Simulation summary

Formula  Symmetry  Case  Method  Remark  Result  observed
Cs2Rh2Cu4As5  I4/mmm  -  r2SCAN  -  formation energy -0.38 eV per atom  -
La13Nd6O28  P-3m1  -  r2SCAN  -  bulk modulus 121 GPa  -
La15TcO16Se4S8  Pmm2  -  r2SCAN  -  magnetic moment 0.00 μB per atom  -
Ni(NO3)2  Pa-3  -  r²SCAN+U+rVV10  -  volume 11.1 Å³ per atom  volume = 10.85 Å³/atom (diffraction)
IrTa2O6  P42/mnm  -  r2SCAN  -  formation energy -2.33 eV per atom  -
KHf2Se4  Cmcm  -  r²SCAN+rVV10  -  mean surface energy of the equilibrium shape 0.43 J/m²; share of the equilibrium shape on its main form of face 46 %; flatness of the equilibrium shape 1.73; elongation of the equilibrium shape 1.03; sphericity of the equilibrium shape 0.86; formation energy of a 5 nm particle -1.388 eV per atom  -
YZr2CN2  P4/nmm  -  r2SCAN  -  volume 13.2 Å³ per atom  -
Ho3Sb5O12  I-43m  -  HSE06  4f levels left out  calculated least direct gap 4.25 eV  -
ordered Ta1.5Nb0.5Si  Cmmm  -  PBEsol  -  magnetic moment 0.00 μB per atom  -
Y2Ru3Si  R-3m  -  PBEsol  -  volume 16.9 Å³ per atom  -
Cu15O16  C2/m  -  r2SCAN  -  density 6.09 g/cm³; energy above competing phases 17 meV/atom; cohesive energy 4.08 eV/atom; states at Fermi level 0.14 per eV per atom  -
Ti2Au3C  P-3m1  (0001) surface plane  r2SCAN  -  surface energy 0.92 J/m²  -
Ni5Ga2N  Imm2  no spin  r2SCAN  -  density 8.58 g/cm³; cohesive energy 4.39 eV/atom; states at Fermi level 0.412 per eV per atom  -
YTaSb2O7  C2221  -  r2SCAN  -  formation energy -2.45 eV per atom  -
LaLuSi2Se6  R3  -  r2SCAN  -  shear modulus 11 GPa; Young's modulus 28 GPa  -
In3SeS2  Cmcm  -  r²SCAN+rVV10  -  bulk modulus 30 GPa  -
Ru2Si  Pnma  -  r2SCAN  -  density 9.81 g/cm³; energy above competing phases 39 meV/atom; cohesive energy 6.15 eV/atom; states at Fermi level 0.73 per eV per atom  density = 9.749 g/cm³ (X-ray)
cadmium metaborate  P63  (10-11) surface plane  r2SCAN  -  surface energy 1.00 J/m²  -
CeHfO4  Fd-3m  -  HSE06  -  calculated least direct gap 3.24 eV  -
ordered AcGa0.5Al0.5O3  P4/mmm  -  r2SCAN  -  volume 11.9 Å³ per atom  -
HfGeO4  P1  -  r2SCAN  -  bulk modulus 225 GPa  HfGeO4 (I41/a): bulk modulus = 242 GPa (high-pressure angle-dispersive powder X-ray diffraction)
CsMgI3  P63/mmc  -  HSE06  -  calculated least direct gap 4.18 eV; calculated band gap with spin-orbit coupling 3.94 eV  band gap = 4.8 eV (CsNiCl3 type, approximate value)
DyCoSi  Pnma  -  r2SCAN  -  volume 16.5 Å³ per atom  volume = 16.86 Å³/atom (diffraction)
LiAsO3  C2/c  -  HSEsol  -  magnetic moment 0.00 μB per atom  -